{"formula": "chalcopyrite copper indium diselenide", "case": "tin atom occupying an indium lattice site (Sn_In), site fraction 1/8", "xc": "PET-MAD-S 1.6 (machine-learned potential)", "energy of substitution [eV]": 1.21}
{"formula": "β-zinc diphosphide", "xc": "HSE06@PBE", "computed VBM–CBM gap [eV]": 1.46, "experiment": "band gap 1.6 eV (beta, monoclinic, exciton optical spectroscopy)"}
{"formula": "Pt2SnSe6", "sg": "C2/m", "case": "chlorine atom occupying a selenium lattice site (Cl_Se) (next to 3 Pt), site fraction 1/18", "xc": "PET-OMAD-S (machine-learned potential)", "remark": "doubtful: it includes the strain energy of another functional's geometry", "energy of substitution [eV]": 0.40}
{"formula": "PbNbS2", "sg": "P63/mmc", "case": "iodine atom occupying a sulfur lattice site (I_S), site fraction 1/16", "xc": "r2SCAN meta-GGA", "energy of substitution [eV]": 1.50}
{"formula": "MnKP", "sg": "P4/nmm", "xc": "GGA-PBE", "remark": "not the ground state", "a-axis length [Å]": 3.797, "unit-cell edge length c [Å]": 10.67, "density ρ [g/cm³]": 2.698, "mean distance to the closest neighbouring atom [Å]": 2.616, "minimum distance between any two atoms [Å]": 2.285, "experiment": "a = 4.235 Å (powder, 12 K, neutron diffraction)"}
{"formula": "bismuth-I", "xc": "GGA-PBEsol", "a-axis length [Å]": 4.529, "unit-cell edge length c [Å]": 11.63, "density ρ [g/cm³]": 10.08, "mean distance to the closest neighbouring atom [Å]": 3.081, "minimum distance between any two atoms [Å]": 3.081, "experiment": "a = 4.546, c = 11.86 Å (hex), density 9.8 g/cm³ (A7, 293 K)"}
{"formula": "Sn2CGe", "sg": "P3m1", "case": "bismuth atom occupying a germanium lattice site (Bi_Ge), site fraction 1/9", "xc": "r2SCAN meta-GGA", "remark": "doubtful: it includes the strain energy of another functional's geometry", "energy of substitution [eV]": 1.36}
{"formula": "ordered Ba0.5Ca0.5Zr0.5Ti0.5O3", "sg": "F-43m", "xc": "HSE06 hybrid DFT", "remark": "doubtful: it includes the strain energy of another functional's geometry", "mixing energy relative to Ba2ZrTiO6 and Ca2ZrTiO6 in the Fm-3m structure [meV/atom]": 11.25}
{"formula": "ordered MoSe0.5S0.5Te", "case": "isolated sheet", "xc": "HSE06 hybrid DFT", "remark": "doubtful", "EA [eV]": 3.35}
{"formula": "In3P2Sb", "sg": "Imm2", "xc": "GGA-PBEsol", "E_f [eV atom⁻¹]": -0.15}
{"formula": "orthorhombic MgGeN2", "sg": "Pna21", "case": "(100) surface, 8.2 Å film", "xc": "DFT-LDA", "IP [eV]": 5.12}
{"formula": "corundum-type indium oxide (0001)", "sg": "R-3c", "case": "slab thickness = 4.9 Å", "xc": "GGA-PBE", "surface energy γ [J/m^2]": 1.07}
{"formula": "WNbTaP3", "sg": "P3m1", "xc": "LAK", "average DOS within approximately ±0.4 eV of the Fermi level [states/eV per atom]": 0.323}
{"formula": "rhombohedral perovskite lanthanum aluminate", "xc": "GGA-PBE", "atomic volume [Å3/atom]": 11.2, "experiment": "volume 10.85 Å³/atom (diffraction)"}
{"formula": "ordered InAl0.5Ga0.5S3", "sg": "R3", "xc": "GGA-PBE", "density ρ [g/cm³]": 4.236, "mean distance to the closest neighbouring atom [Å]": 2.450, "a-axis length [Å]": 6.407, "unit-cell edge length c [Å]": 17.16, "average nearest-neighbor distance around Ga (CN = 6) [Å]": 2.531, "average nearest-neighbor distance around Al (CN = 6) [Å]": 2.463}
{"formula": "In2AuNi2 (11-20)", "sg": "P3m1", "case": "slab thickness = 8.6 Å", "xc": "r2SCAN meta-GGA", "E_vac − E_F [eV]": 4.48}
{"formula": "CdGeZn2Sn2O8", "sg": "C2/m", "xc": "HSE06@PBE", "computed VBM–CBM gap [eV]": 0.83}
{"formula": "MoTaZr (010)", "sg": "Cmmm", "case": "slab thickness = 20.8 Å", "xc": "RPBE", "E_vac − E_F [eV]": 4.08}
{"formula": "ordered Hf0.5Ti0.5O2 (010)", "sg": "P21/m", "case": "slab thickness = 7.3 Å", "xc": "PBE+U", "remark": "doubtful: it includes the strain energy of another functional's geometry", "surface energy γ [J/m^2]": 0.53}
{"formula": "monoclinic GaInO3 (001)", "case": "slab thickness = 11.8 Å", "xc": "HSE06@PBE", "EA [eV]": 5.74}
{"formula": "TiGeO4 (010)", "sg": "Cmmm", "case": "slab thickness = 9.6 Å", "xc": "GGA-PBE", "EA [eV]": 6.67}
{"formula": "NbSiC2 (11-20)", "sg": "P63mc", "case": "slab thickness = 4.8 Å", "xc": "GGA-PBEsol", "surface energy γ [J/m^2]": 1.84}
{"formula": "Cd2Al3CrS8", "sg": "R-3m", "case": "neutral S vacancy (next to 3 Al and 1 Cd), 28-atom cell", "xc": "r2SCAN meta-GGA", "avg. 1NN radial relaxation around the defect (+ outward, − inward) [Å]": -0.216, "maximum host-atom displacement [Å]": 1.058}
{"formula": "Sn2AsPCl2", "sg": "Pm", "xc": "r²SCAN+rVV10", "E_f [eV atom⁻¹]": -0.50}